DFT results

B2 RuTa
functional: SCAN
volume: 15.5 Å³ per atom
experiment: volume 16.19 Å³/atom (diffraction)

orthorhombic Hg2Zn3SeTe4 (Imm2)
functional: DFT-LDA
volume: 28.4 Å³ per atom

Ga5BAs6 (P3m1)
functional: SevenNet-l3i5 (machine-learned potential)
volume: 22.1 Å³ per atom

cubic Ni (Fm-3m)
functional: DFT (PBEsol)
volume: 10.4 Å³ per atom
experiment: volume 10.94 Å³/atom (diffraction)

D022 TaPd3
functional: EAM (force field)
volume: 15.7 Å³ per atom
experiment: volume 15.01 Å³/atom (diffraction)

monoclinic ordered In0.5Ga0.5N (Cm), +1% uniaxial strain along [001]
functional: SevenNet-l3i5 (machine-learned potential)
volume: 13.9 Å³ per atom

hexagonal ordered W0.5Mo0.5Co3 (P-6m2), +0.5% biaxial strain in the (0001) plane
functional: EAM (force field)
volume: 12.2 Å³ per atom

Sr2PbTi3O9 (P4/mmm), at 16 GPa
functional: r2SCAN meta-GGA
volume: 11.2 Å³ per atom

orthorhombic Ta2O5 (Cmmm), -1% uniaxial strain along [010]
functional: PET-OMAD-S (machine-learned potential)
volume: 13.7 Å³ per atom
experiment: unstrained Ta2O5 (Pmmm): volume 12.73 Å³/atom (diffraction)

orthorhombic Ru2CoNi (Pmm2)
functional: DFT (PBEsol)
volume: 12.0 Å³ per atom

Ta5N6 (P63/mcm)
functional: MACE-MPA-0 (machine-learned potential)
volume: 11.2 Å³ per atom
experiment: volume 10.92 Å³/atom (diffraction)

hexagonal HfB2
functional: rSCAN
volume: 9.9 Å³ per atom
experiment: volume 9.90 Å³/atom (diffraction)

rock-salt InN
functional: DFT (PBEsol)
volume: 12.5 Å³ per atom
experiment: InN (P63mc): volume 15.39 Å³/atom (diffraction)

zinc-blende ZnS (F-43m)
functional: SCAN
volume: 19.4 Å³ per atom
experiment: volume 19.78 Å³/atom (diffraction)

cubic TiMo (Pm-3m)
functional: optB88-vdW
volume: 15.7 Å³ per atom

rhombohedral AlBAs2 (R3m), +1.5% uniaxial strain along [0001]
functional: PET-OMAD-S (machine-learned potential)
volume: 18.3 Å³ per atom